Calculated properties

CsAuSe (space group Cmcm), +1.5% biaxial strain in the (001) plane by MACE-MPA-0 (machine-learned potential) → volume 39.9 Å³ per atom [experimental value: unstrained CsAuSe (Cmcm): volume 35.34 Å³/atom (diffraction)]
ordered Zr₀.₅Hf₀.₅O₂ (space group P4̄m2) by r²SCAN → volume 11.1 Å³ per atom
Fe₂Co₃PtNi₂ (space group Pmmm) by GGA-PBEsol → volume 11.2 Å³ per atom
Bi₅SbTe₆ (space group P3m1) by PBE+D3(BJ) → volume 33.1 Å³ per atom